{"formula": "C28H14Cl2N4", "sg": "P-1", "case": "+1.5% biaxial strain in the (001) plane", "xc": "rVV10", "average volume per atom [Å3/atom]": 10.8, "lab value": "unstrained C28H14Cl2N4 (P-1): volume = 11.19 Å³/atom (274 K, diffraction)"}
{"formula": "Cd6S3Se4Sn", "sg": "Cm", "case": "-2% biaxial strain in the (001) plane", "xc": "r2SCAN meta-GGA", "average volume per atom [Å3/atom]": 21.9}
{"formula": "Nb2MoS2Se4", "sg": "P3m1", "xc": "rev-vdW-DF2", "average volume per atom [Å3/atom]": 21.1}
{"formula": "Rb4IrO4", "sg": "C2/m", "xc": "r2SCAN meta-GGA", "average volume per atom [Å3/atom]": 21.5}
{"formula": "Ga4In2SeTe5", "sg": "Cm", "case": "+3% biaxial strain in the (010) plane", "xc": "r2SCAN+D3(BJ)", "average volume per atom [Å3/atom]": 32.9}
{"formula": "BaHg2P2", "sg": "P-3m1", "xc": "GGA-PBEsol", "average volume per atom [Å3/atom]": 24.9}
{"formula": "Mo5Ti", "sg": "Cmmm", "xc": "HSE06 hybrid DFT", "average volume per atom [Å3/atom]": 15.4}
{"formula": "AlCuPt2W2", "sg": "P21/m", "case": "-1% biaxial strain in the (001) plane", "xc": "PET-OMAD-S (machine-learned potential)", "average volume per atom [Å3/atom]": 14.4}
{"formula": "CrGeMn2S6", "sg": "R3", "case": "+1.5% uniaxial strain along [0001]", "xc": "MACE-MPA-0 (machine-learned potential)", "average volume per atom [Å3/atom]": 18.1}
{"formula": "Bi2SO5", "sg": "P1", "case": "at 7.5 GPa", "xc": "HSE06 hybrid DFT", "average volume per atom [Å3/atom]": 12.9}
{"formula": "Ni2Cu2Al3", "sg": "I4mm", "case": "+2.4% biaxial strain in the (001) plane", "xc": "PET-MAD-S 1.6 (machine-learned potential)", "average volume per atom [Å3/atom]": 12.3}
{"formula": "TaCo2", "sg": "Fd-3m", "case": "no spin", "xc": "GGA-PBEsol", "average volume per atom [Å3/atom]": 12.2, "lab value": "TaCo2 (Fd-3m): volume = 12.59 Å³/atom (diffraction)"}
{"formula": "Co3FeMnNi3", "sg": "Cccm", "case": "+1% biaxial strain in the (001) plane", "xc": "MEAM (force field)", "average volume per atom [Å3/atom]": 11.3}
{"formula": "COS", "sg": "R3m", "case": "at 2 GPa", "xc": "HSE06+D3", "average volume per atom [Å3/atom]": 18.5}
{"formula": "CdPbSe2", "sg": "C2/m", "xc": "GGA-PBEsol", "average volume per atom [Å3/atom]": 25.3}
{"formula": "Zn4S2SeTe", "sg": "Pm", "case": "-0.8% biaxial strain in the (001) plane", "xc": "GGA-PBEsol", "average volume per atom [Å3/atom]": 21.9}
{"formula": "ScGaTa2O8", "sg": "Cm", "xc": "HSE06 hybrid DFT", "average volume per atom [Å3/atom]": 13.1}
{"formula": "In2OY4", "sg": "P21/m", "case": "+2% biaxial strain in the (001) plane", "xc": "GGA-PBEsol", "average volume per atom [Å3/atom]": 26.0}
{"formula": "Cd2PtSSe2", "sg": "P-3m1", "xc": "PET-OMAD-S (machine-learned potential)", "average volume per atom [Å3/atom]": 20.0}
{"formula": "Mo2Re2TaTi", "sg": "Imm2", "case": "at 10 GPa", "xc": "r2SCAN meta-GGA", "average volume per atom [Å3/atom]": 16.0}
{"formula": "MoTe2F", "sg": "R-3m", "xc": "GGA-PBEsol", "average volume per atom [Å3/atom]": 22.2}
{"formula": "C2W", "sg": "R-3m", "xc": "HSE03", "average volume per atom [Å3/atom]": 8.4}
{"formula": "Cu8Ga4Mn2ScTi", "sg": "I4/mmm", "xc": "r2SCAN meta-GGA", "average volume per atom [Å3/atom]": 13.5}
{"formula": "Co4Nb3P4Ta", "sg": "Pm", "xc": "SevenNet-0 (machine-learned potential)", "average volume per atom [Å3/atom]": 12.9}